IrAl5 [R-3c], on the lattice of CoAl5 / DFT-PBE / calculated E_g 0.00 eV
CuGaSe2 [P63/mmc], +3% biaxial strain in the (0001) plane / DFT-PBEsol (remark: doubtful) / N(E) within ~0.2 eV of E_F 0.038 states/eV per atom
ReMoO6, sheet / DFT (LDA) / mean nearest-neighbour (NN) spacing 1.794 Å / thickness excluding van der Waals radii 6.180 Å / a 3.723 Å / unit-cell edge length b 3.736 Å / average nearest-neighbor distance at the 5-coordinate Re site 1.851 Å
Li2PdBr4 (lithium tetrabromopalladate(II)) [P4/mmm, no. 123] / RPBE / average volume per atom 28.6 Å³ per atom
CaSnHf2O6 [Amm2, no. 38] / DFT-PBE / enthalpy of formation -2.97 eV/atom
FeNiCdZn [Pmm2, no. 25] / MACE-MPA-0 (machine-learned potential) (remark: without LO-TO splitting) / highest-frequency Γ mode without LO–TO splitting 224 cm⁻¹
Cu2ZnSnS4 [I-42m] / DFT-PBE / enthalpy of formation -0.46 eV/atom [measured: Cu2ZnSnS4 (I-4): formation enthalpy = -467.6 kJ/mol]
HfZrNb2N4 [P2/m], -0.8% biaxial strain in the (001) plane / PET-OMat-S (machine-learned potential) / average volume per atom 11.4 Å³ per atom
RuScAl2O6 [R3] / revPBE / total magnetic moment per atom 0.10 μB/atom
vacancy-ordered double perovskite cesium tin(IV) bromide [Fm-3m, no. 225] / DFT-r2SCAN / lowest Γ-point phonon frequency excluding acoustic modes (imaginary reported as negative) 33.50 cm⁻¹
FeZnB8 [C2/m, no. 12] / PET-OMat-S (machine-learned potential) / average volume per atom 8.2 Å³ per atom
BAlP2 [P-4m2, no. 115] / DFT-PBE / ρ 2.586 g/cm^3 / mean nearest-neighbour (NN) spacing 2.126 Å / a 3.497 Å / c 5.238 Å / average nearest-neighbor distance at the 4-coordinate B site 2.060 Å
Ge2S3Se [P3m1], on the lattice of Sn2S3Se / MACE-MPA-0+D3(BJ) (machine-learned potential) / elastic tensor component C44 5.65 GPa / Poisson's ratio (Voigt–Reuss–Hill average) 0.228
RuIrCo [P3m1], -2.25% biaxial strain in the (0001) plane, other dimensions held / DFT-PBEsol / mean nearest-neighbour (NN) spacing 2.529 Å / smallest first-neighbour distance of iridium 2.568 Å / longest Ir bond length in the first coordination shell 2.670 Å
Ta4CoAl7 [Imm2, no. 44] / MACE-MPA-0 (machine-learned potential) / enthalpy of formation -0.23 eV/atom
Heusler FeCo2Ge / DFT-PBEsol / average volume per atom 11.3 Å³ per atom
Ga5InN6 [P3m1, no. 156] / DFT-PBEsol / calculated E_g 0.78 eV
ReSSe [P-6m2, no. 187] / PBE+D3(BJ) / average volume per atom 17.9 Å³ per atom
CaCl2 (calcium chloride) [Fm-3m, no. 225] / DFT-PBE / average volume per atom 25.6 Å³ per atom [measured: CaCl2 (Pnnm): volume = 28.09 Å³/atom (diffraction)]
In2SiO5 [Pnma] / rSCAN / hole eff. mass (directional harmonic avg.) 3.711 mₑ
MgZnAs2O7 [C2/m, no. 12], ordering with C2 symmetry, 67% of pairs unlike / DFT-PBEsol (remark: doubtful: the cells may differ in a second way, such as a distortion that only some of them made, so their differences needn't come from the stated change) / ρ 4.500 g/cm^3 / mean nearest-neighbour (NN) spacing 1.765 Å
Pd2GeSi [P21/m] / DFT-r2SCAN / average volume per atom 15.5 Å³ per atom
ordered K0.5Na0.5F [R-3m, no. 166], shear strain of +6.75% between the [11-20] and [0001] directions / HSE06@PBE / calculated minimum direct energy gap 8.318 eV
ordered Cd0.5Hg0.5S0.5Se0.5 [R3m, no. 160], (0001) biaxial strain, ε_∥ = -4.5%, ε_⊥ = 0 / vdW-DF-cx / energy relative to the unstrained structure 50.98 meV per atom / average in-plane stress (tensile positive) -7.389 GPa